Calculated properties

Na$_5$CaO$_2$ [No. 166]; r²SCAN; density: 1.59 g/cm³; energy above competing phases: 108 meV/atom; cohesive energy: 2.85 eV/atom; states at Fermi level: 0.25 per eV per atom
Li$_2$MgSnTe$_4$ [No. 82]; G0W0 with spin-orbit coupling; calculated band gap: 2.31 eV
GeS [C2/m]; r2SCAN+D4; volume: 23.9 Å³ per atom [measured: GeS (Pnma): volume 20.54 Å³/atom (diffraction)]
YIr$_2$ [No. 194]; r²SCAN; lowest optical vibration at Γ: 73 cm⁻¹; highest vibration at Γ, without the longitudinal shift: 217 cm⁻¹
KBeB$_3$N$_4$ [No. 26]; r²SCAN; volume: 13.5 Å³ per atom
potassium sulfide [No. 225]; r2SCAN+rVV10; volume: 33.2 Å³ per atom [measured: volume 33.65 Å³/atom (diffraction)]
NaRhTe$_2$ [No. 166]; r²SCAN; electronic permittivity: 15.45
RbNa(IO$_3$)$_2$ [No. 7]; HSE; calculated band gap: 4.22 eV
MnVSe [No. 216]; PBE, averaged at 300 K; mean hole mass: 0.85 mₑ
CaPdN [No. 129]; r2SCAN+rVV10; energy of formation: -0.42 eV per atom
V2Ni2Al [I4/mmm]; GGA-PBE; net moment: 0.09 μB per atom
NiSiSe [No. 29]; HSE; calculated band gap: 0.37 eV